Calculated properties

DFT-PBE predicts that hexagonal Au2CuSn3 [P6_3/mmc] (-1.5% biaxial strain parallel to (0001)) has a computed Eg of 0.00 eV.
HSE06@PBE predicts that GaSBr [Pmmn] (-3.6% uniaxial strain along [010]) has a computed Eg of 2.10 eV.
Experimentally, NaNbO3 (Pbcm) has a band gap of 3.4 eV (approximate typical value). DFT-PBEsol gives orthorhombic NaNbO3 (sodium niobate) [Amm2] a computed Eg of 2.02 eV.
WC predicts that Sc3InAl2N6 [Cm] (+1.5% biaxial strain in the (001) plane) has a computed Eg of 1.15 eV.
HSE06@PBE gives a 2D sheet of TeI (tellurium monoiodide) (-1.5% in-plane biaxial strain) a computed Eg of 1.50 eV.
DFT-r2SCAN gives siderite (iron carbonate) (-2% biaxial strain parallel to (11-20)) a computed Eg of 0.00 eV.
In experiments on GaTe0.5Se0.5 (alloy, monoclinic, C2/m), the band gap is 1.8 eV (nanostructure, photoluminescence). PBE+D4 gives trigonal ordered GaTe0.5Se0.5 [P3m1] (-0.8% uniaxial deformation along [11-20]) a computed Eg of 0.19 eV.
Experimentally, Cd0.5Ca0.5O (alloy, Fm-3m) has an optical gap of 2.83 eV. HSE06@PBE gives tetragonal CaCdO2 [P4/mmm] a computed Eg of 1.66 eV.
HSE03 gives orthorhombic ordered Si0.5Ge0.5O2 [Cmmm] (using the SiSnO4 cell parameters) a computed Eg of 2.69 eV.
DFT-PBE predicts that a 2D sheet of ordered Zn0.5Cd0.5PS3 (+2% in-plane biaxial strain) has a computed Eg of 1.82 eV.
GW (G₀W₀@PBE) gives CaHfO3 [Pm-3m] (on the lattice of CaTiO3) (remark: doubtful: the k-points may have missed a band edge, or a crossing of bands) a computed Eg of 5.86 eV.
DFT-HSE06 predicts that Cs4SnPI3 [P-6m2] has a computed Eg of 0.00 eV.
rVV10 gives orthorhombic Ga2B2N3As [Pmm2] (P = 4 GPa) a computed Eg of 0.48 eV.
DFT-PBEsol gives trigonal Li2AgHF2 [P-3m1] (-1.5% biaxial strain parallel to (0001)) a computed Eg of 0.00 eV.
DFT-PBEsol gives trigonal Ga6AsN5 [P31m] (+1.2% biaxial strain parallel to (0001)) a computed Eg of 0.93 eV.
LAK predicts that rhombohedral NaCuClI [R3m] (P = 2 GPa) has a computed Eg of 2.19 eV.
HSE06@PBE gives trigonal Ga3Al2BN6 [P3m1] a computed Eg of 3.98 eV.
TPSS predicts that cubic RbTl2Bi [Fm-3m] has a computed Eg of 0.00 eV.
As measured, unstrained SnO2 (phase not stated) has a band gap of 3.6 eV (bulk, approximate). DFT-HSE06 gives tetragonal SnO2 (tin dioxide) [P4_2/nmc] (using the ZrO2 cell parameters) a computed Eg of 2.43 eV.
DFT-PBEsol predicts that a 2D sheet of SnO (tin monoxide) (uniaxial ε = -1.5% along the shortest lattice translation) has a computed Eg of 2.96 eV.
In the lab, TeO3 (VF3-type rhombohedral (phase I, beta-TeO3), R-3c) at ambient pressure shows a band gap of 3.25 eV (powder). PBE+D3(BJ) predicts that TeO3 [R-3c] (at 5 GPa) has a computed Eg of 0.52 eV.
DFT-PBE gives tetragonal ordered Cs0.5K0.5GeCl3 [P4/mmm] (P = 6 GPa) a computed Eg of 0.00 eV.
DFT-PBEsol predicts that CdHg2Te3 [C2] has a computed Eg of 0.37 eV.
GLLB-SC gives trigonal ZrSn4S10 [P-3m1] (-0.8% biaxial strain parallel to (0001)) a computed Eg of 1.96 eV.
rev-vdW-DF2 predicts that a sheet of GeSb2Se4 (-1.5% biaxial strain in its plane) has a computed Eg of 0.23 eV.
DFT (LDA) gives Sc2CoRuO6 [C2/m] a computed Eg of 0.00 eV.
Experiment gives unstrained CuGaO2 (Pna21) a band gap of 1.47 eV (powder, diffuse reflectance absorption edge). HSEsol predicts that 2H delafossite copper gallium oxide (-1.5% biaxial strain parallel to (0001)) has a computed Eg of 2.24 eV.
DFT-HSE06 gives rhombohedral ordered YSc0.5Al0.5N2 [R-3m] a computed Eg of 1.28 eV.
DFT-PBEsol predicts that trigonal Cd3Zn3S5Se [P3m1] has a computed Eg of 1.14 eV.
SCAN gives monoclinic ordered PbGe0.5Si0.5O4 [Pm] a computed Eg of 0.39 eV.
Experiment gives CdSe (F-43m) a band gap of 1.7 eV (zincblende, 300 K). GW (G₀W₀@PBE) gives zinc-blende cadmium selenide a computed Eg of 1.26 eV.
When In0.5Ga0.5P (alloy, F-43m) is measured, the band gap is 1.9 eV (298 K, direct, random alloy (disordered Ga/In)). RPBE predicts that trigonal ordered In0.5Ga0.5P [P3m1] has a computed Eg of 0.79 eV.